With an estimate of Ce³⁺'s light (r2SCAN+U ΔSCF and a learned potential's force constants, scaled to measurement), we obtain for BO3SbSr3 (P6_3/mmc) an estimated Ce³⁺ 5d–4f photoluminescence (PL) energy of 2.55 eV.

Calculations on BeCaO5Y2 (P2_1/c) with an estimate of Ce³⁺'s light (r2SCAN+U ΔSCF and a learned potential's force constants, scaled to measurement) yield an estimated Ce³⁺ 5d–4f photoluminescence (PL) energy of 2.36 eV.

With an estimate of Ce³⁺'s light (PBEsol ΔSCF and a learned potential's force constants, scaled to measurement), we obtain for Gd4Ga2O9 (P21/c) an estimated Ce³⁺ 5d–4f photoluminescence (PL) energy of 2.94 eV.

Calculations on ferroelectric Al2BaO4 with an estimate of Ce³⁺'s light (r2SCAN+U ΔSCF and a learned potential's force constants, scaled to measurement) (remark: in a strongly distorted host) yield an estimated Ce³⁺ 5d–4f photoluminescence (PL) energy of 3.66 eV.

Calculations on triclinic CaO5Si2 with an estimate of Ce³⁺'s light (r2SCAN+U ΔSCF and a learned potential's force constants, scaled to measurement) yield an estimated Ce³⁺ 5d–4f photoluminescence (PL) energy of 3.60 eV.

Calculations on HgS4SiSr (Ama2) with an estimate of Ce³⁺'s light (r2SCAN+U ΔSCF and a learned potential's force constants, scaled to measurement) yield an estimated Ce³⁺ 5d–4f photoluminescence (PL) energy of 3.03 eV.

With an estimate of Ce³⁺'s light (PBEsol ΔSCF and a learned potential's force constants, scaled to measurement), we obtain for BaGd2PtO5 (P4/mbm) an estimated Ce³⁺ 5d–4f photoluminescence (PL) energy of 2.26 eV.

Calculations on La3O6Y (R-3) with an estimate of Ce³⁺'s light (PBEsol ΔSCF and a learned potential's force constants, scaled to measurement) yield an estimated Ce³⁺ 5d–4f photoluminescence (PL) energy of 2.99 eV.

With an estimate of Ce³⁺'s light (PBEsol ΔSCF and a learned potential's force constants, scaled to measurement), we obtain for AlGd3O6 (Cmc2_1) an estimated Ce³⁺ 5d–4f photoluminescence (PL) energy of 2.74 eV.

With an estimate of Ce³⁺'s light (PBEsol ΔSCF and a learned potential's force constants, scaled to measurement), we obtain for Cs3LaI6 (P42/m) an estimated Ce³⁺ 5d–4f photoluminescence (PL) energy of 3.21 eV.

Calculations on orthorhombic LaO3Y with an estimate of Ce³⁺'s light (r2SCAN+U ΔSCF and a learned potential's force constants, scaled to measurement) yield an estimated Ce³⁺ 5d–4f photoluminescence (PL) energy of 3.46 eV.

With an estimate of Ce³⁺'s light (r2SCAN+U ΔSCF and a learned potential's force constants, scaled to measurement), we obtain for B2S4Sr (R-3) an estimated Ce³⁺ 5d–4f photoluminescence (PL) energy of 2.67 eV.

Calculations on Al5La9Se21 (R3) with an estimate of Ce³⁺'s light (PBEsol ΔSCF and a learned potential's force constants, scaled to measurement) yield an estimated Ce³⁺ 5d–4f photoluminescence (PL) energy of 2.75 eV.

With an estimate of Ce³⁺'s light (r2SCAN+U ΔSCF and a learned potential's force constants, scaled to measurement), we obtain for Sr3AlO4F (I4/mcm) an estimated Ce³⁺ 5d–4f photoluminescence (PL) energy of 3.20 eV.

Calculations on NaLuS2 (R-3m) with an estimate of Ce³⁺'s light (PBEsol ΔSCF and a learned potential's force constants, scaled to measurement) yield an estimated Ce³⁺ 5d–4f photoluminescence (PL) energy of 2.34 eV.

Calculations on Al2Ca3O6 (P2_1) with an estimate of Ce³⁺'s light (PBEsol ΔSCF and a learned potential's force constants, scaled to measurement) (remark: in a strongly distorted host) yield an estimated Ce³⁺ 5d–4f photoluminescence (PL) energy of 2.42 eV.

Calculations on pyrochlore Hf2La2O7 with an estimate of Ce³⁺'s light (PBEsol ΔSCF and a learned potential's force constants, scaled to measurement) yield an estimated Ce³⁺ 5d–4f photoluminescence (PL) energy of 3.36 eV.

With an estimate of Ce³⁺'s light (r2SCAN+U ΔSCF and a learned potential's force constants, scaled to measurement), we obtain for 6H hexagonal perovskite Ba3O9SrTa2 an estimated Ce³⁺ 5d–4f photoluminescence (PL) energy of 2.55 eV.

With an estimate of Ce³⁺'s light (r2SCAN+U ΔSCF and a learned potential's force constants, scaled to measurement), we obtain for Lu2W3O12 (Pbcn) an estimated Ce³⁺ 5d–4f photoluminescence (PL) energy of 2.79 eV.

With an estimate of Ce³⁺'s light (r2SCAN+U ΔSCF and a learned potential's force constants, scaled to measurement), we obtain for B2Gd2GeO8 (P2_1/c) an estimated Ce³⁺ 5d–4f photoluminescence (PL) energy of 2.99 eV.

Calculations on KNa2GdI6 (C2) with an estimate of Ce³⁺'s light (r2SCAN+U ΔSCF and a learned potential's force constants, scaled to measurement) yield an estimated Ce³⁺ 5d–4f photoluminescence (PL) energy of 3.10 eV.

With an estimate of Ce³⁺'s light (PBEsol ΔSCF and a learned potential's force constants, scaled to measurement), we obtain for SrSeO3 (Pnma) an estimated Ce³⁺ 5d–4f photoluminescence (PL) energy of 3.36 eV.

With an estimate of Ce³⁺'s light (r2SCAN+U ΔSCF and a learned potential's force constants, scaled to measurement), we obtain for BaGaNaS3 (Pnma) an estimated Ce³⁺ 5d–4f photoluminescence (PL) energy of 2.90 eV.

With an estimate of Ce³⁺'s light (PBEsol ΔSCF and a learned potential's force constants, scaled to measurement), we obtain for Ba4C4F2MgN8 (P2_1/c) an estimated Ce³⁺ 5d–4f photoluminescence (PL) energy of 3.46 eV.

With an estimate of Ce³⁺'s light (PBEsol ΔSCF and a learned potential's force constants, scaled to measurement), we obtain for SrSCl (Immm) an estimated Ce³⁺ 5d–4f photoluminescence (PL) energy of 2.62 eV.

Calculations on S4SiSrZn (Ama2) with an estimate of Ce³⁺'s light (r2SCAN+U ΔSCF and a learned potential's force constants, scaled to measurement) yield an estimated Ce³⁺ 5d–4f photoluminescence (PL) energy of 3.00 eV.

With an estimate of Ce³⁺'s light (r2SCAN+U ΔSCF and a learned potential's force constants, scaled to measurement), we obtain for Sr4ZrO6 (R-3c) an estimated Ce³⁺ 5d–4f photoluminescence (PL) energy of 1.89 eV.

Calculations on double perovskite Ba2LuO6Sb with an estimate of Ce³⁺'s light (r2SCAN+U ΔSCF and a learned potential's force constants, scaled to measurement) yield an estimated Ce³⁺ 5d–4f photoluminescence (PL) energy of 3.00 eV.

With an estimate of Ce³⁺'s light (r2SCAN+U ΔSCF and a learned potential's force constants, scaled to measurement), we obtain for B6Ba2O12Pb (R-3) an estimated Ce³⁺ 5d–4f photoluminescence (PL) energy of 3.55 eV.

Calculations on LuO4Y (Cm) with an estimate of Ce³⁺'s light (r2SCAN+U ΔSCF and a learned potential's force constants, scaled to measurement) yield an estimated Ce³⁺ 5d–4f photoluminescence (PL) energy of 2.48 eV.

Calculations on Sr2Mg(BO3)2 (C2/m) with an estimate of Ce³⁺'s light (PBEsol ΔSCF and a learned potential's force constants, scaled to measurement) yield an estimated Ce³⁺ 5d–4f photoluminescence (PL) energy of 2.85 eV.

With an estimate of Ce³⁺'s light (r2SCAN+U ΔSCF and a learned potential's force constants, scaled to measurement), we obtain for I5PSr4 (C2/m) an estimated Ce³⁺ 5d–4f photoluminescence (PL) energy of 2.37 eV.